[rVV10] C9H8ClNO3 (P-1, no. 2), at 1.5 GPa: calculated lowest direct bandgap = 2.968 eV
[HSE06 hybrid DFT] Sc2TaNbO8 (Pnc2, no. 30), at 12 GPa: calculated lowest direct bandgap = 4.745 eV
[r2SCANh] ScOI (C2/m, no. 12), -2% biaxial strain in the (100) plane: calculated lowest direct bandgap = 3.246 eV
[GGA-PBEsol] Ga2InPAs2 (P3m1, no. 156), -3% biaxial strain in the (0001) plane (remark: doubtful: the gap is so narrow that the bands may be crossed or inverted): calculated lowest direct bandgap = 0.082 eV
[B3LYP] cubic antiperovskite Ca3GeO, at 4 GPa: calculated lowest direct bandgap = 0.936 eV, optical transition energy (median) = 3.586 eV [experiment: Ca3GeO (Imma): optical gap 0.8 eV (from a Tauc plot for a direct gap, at room temperature, by diffuse reflectance, on a pressed powder)]
[CAM-B3LYP] ordered Zn0.5Cd0.5Se2 (P21/c, no. 14), +2.25% shear strain between [001] and [010]: calculated lowest direct bandgap = 4.619 eV
[r2SCAN0] MgPb3Se2Te2 (Cmm2, no. 35): calculated lowest direct bandgap = 1.812 eV, optical transition energy (median) = 3.940 eV
[HSE06 hybrid DFT] In5GaP4Sb2 (Pmm2), -1.6% biaxial strain in the (010) plane: calculated lowest direct bandgap = 0.538 eV
[mBEEF] SnS (I4/mmm, no. 139): calculated lowest direct bandgap = 1.378 eV [experiment: SnS (orthorhombic layered, Pnma): smallest direct gap 1.33 eV (single crystal, 300 K, spectroscopic ellipsometry)]
[r2SCAN meta-GGA] BaAgAsO4 (P-42c, no. 112): calculated lowest direct bandgap = 2.478 eV
[PBE0] Cu2CdIn2Se5 (Cm, no. 8), +1.6% biaxial strain in the (001) plane, other dimensions held: calculated lowest direct bandgap = 1.173 eV
[PBEsol+D3(BJ)] Mg2Hg2SSe3 (P3m1, no. 156) (remark: doubtful: the gap is so narrow that the bands may be crossed or inverted): calculated lowest direct bandgap = 0.066 eV
[r2SCAN meta-GGA] scheelite-type CaMoO4 (I41/a): calculated lowest direct bandgap = 3.772 eV [experiment: band gap 3.87 eV (powder, optical band gap)]
[r2SCAN+D3(BJ)] LaYH2I4 (C2/m): calculated lowest direct bandgap = 3.284 eV
[QSGW] NaBaHgBi (F-43m), +0.5% biaxial strain in the (111) plane: calculated lowest direct bandgap = 1.302 eV
[WC] rutile (TiO2): calculated lowest direct bandgap = 1.851 eV [experiment: smallest direct gap 3.2 eV (rutile)]
[DFT-LDA] As2S3 (Pnma), on the lattice of As2Se3: calculated lowest direct bandgap = 0.758 eV [experiment: unstrained As2S3 (phase not stated): smallest direct gap 2.9 eV (single crystal, 10 K, strong direct-transition edge, optical absorption)]
[r2SCAN+rVV10] Mo4TeS7 (R3m): calculated lowest direct bandgap = 1.636 eV
[GGA-PBEsol] BaSbH (P1), +3% biaxial strain in the (010) plane: calculated lowest direct bandgap = 0.356 eV
[HSE06 hybrid DFT] TiSe2 (C2/m): calculated lowest direct bandgap = 0.894 eV [experiment: TiSe2 (P-3c1): band gap 0.09 eV (film, 3 layers, 10 K, ARPES)]
[HSE06+D3] rhombohedral S (R-3), +2.25% biaxial strain in the (0001) plane, other dimensions held: calculated lowest direct bandgap = 3.510 eV, total energy per atom referenced to zero strain = 1.001 meV/atom, avg. in-plane stress (+ = tension) = 0.333 GPa
[HSE06 hybrid DFT] Lu3In3Se2S4 (P1, no. 1): calculated lowest direct bandgap = 1.411 eV
[DD-r2SCANH] dolomite (CaMgC2O6): calculated lowest direct bandgap = 10.30 eV
[GGA-PBEsol] Ba2CdSe3 (Pnma, no. 62): calculated lowest direct bandgap = 1.630 eV